Computed values

HSE predicts that Ba2InSbSe5 [Cmc21] has a theoretical VBM–CBM gap of 1.48 eV. Experiment gives it a band gap of 1.92 eV (powder). HSE predicts that SrZnOSe [Pnma] has a theoretical minimum direct band gap of 3.19 eV and a theoretical SOC-corrected band gap of 3.14 eV. r²SCAN predicts that ZrCuP [I4/mmm] has an optical absorption per unit volume of a small spherical particle in water between 400 and 700 nm of 14 μm²/μm³ and an optical absorption per unit volume of a small spherical particle in water between 700 and 1350 nm of 7.2 μm²/μm³. r²SCAN predicts that GdCu2Sn2 [P4/nmm] has an avg. Bader vol. (Gd) of 19.7 Å³, an avg. Bader vol. (Cu) of 16.7 Å³ and an avg. Bader vol. (Sn) of 24.5 Å³. r²SCAN predicts that HfZrZn2In [Amm2] has an interband ε2 averaged over 800–2500 nm of 28. r²SCAN+rVV10 gives YBiSe3 [P21/m] a B/G of 1.95, a longitudinal speed of sound of 3.13 km s⁻¹, a speed of sound (transverse waves) of 1.73 km s⁻¹, an average acoustic velocity of 1.93 km s⁻¹, a Debye temperature (ΘD) of 185 K and a κL,min of 0.38 W/m-K. r²SCAN gives DyMn2 [Cmcm] (remark: 4f moments left out) a slope of ln(magnetic moment) vs. ln(volume) of 0.74 and a bulk modulus B of 54.5 GPa. When DyMn2 (C15, Fd-3m) is measured, the bulk modulus is 63.2 GPa. r²SCAN predicts that BaIn2O4 [Pnma] has a B/G of 2.20, a longitudinal speed of sound of 5.57 km s⁻¹, a speed of sound (transverse waves) of 2.96 km s⁻¹, an average acoustic velocity of 3.31 km s⁻¹, a Debye temperature (ΘD) of 407 K and a κL,min of 1.1 W/m-K. r²SCAN predicts that HfPd3Au2 [Cmmm] (remark: metallic, and in good metals electrons carry most of the heat) has a B/G of 2.67, a longitudinal speed of sound of 4.17 km s⁻¹, a speed of sound (transverse waves) of 2.09 km s⁻¹, an average acoustic velocity of 2.34 km s⁻¹, a Debye temperature (ΘD) of 274 K and a κL,min of 0.72 W/m-K. HSE gives Cs4Pm3HoS8 [R-3m] (remark: 4f levels left out) a theoretical VBM–CBM gap of 2.97 eV. r²SCAN gives hexagonal close-packed technetium an elastic shear modulus of 131 GPa, a Young's modulus of elasticity of 346 GPa, a Poisson's ratio σ of 0.32, a crystallographic density Dx of 11.4 g cm⁻³, a bulk modulus B of 319 GPa and a universal elastic anisotropy (AU) of 0.19. Experimentally, it has a shear modulus of 124 GPa (hcp, polycrystal, 78 K), a Young's modulus of 322 GPa (hcp, polycrystal, 298 K), a Poisson's ratio of 0.309 (hcp, polycrystal, 298 K), a density of 11.496 g/cm³ (298 K, X-ray) and a bulk modulus of 278 GPa (hcp, polycrystal, 298 K). r²SCAN predicts that ScNiIrAl [F-43m] has a Fermi-level DOS projected onto Sc 3d orbitals (per eV per Sc atom) of 0.41, a Fermi-level DOS projected onto Ni 3d orbitals (per eV per Ni atom) of 0.90, a Fermi-level DOS projected onto Ir 5d orbitals (per eV per Ir atom) of 0.46 and a Fermi-level DOS projected onto Al 3p orbitals (per eV per Al atom) of 0.32.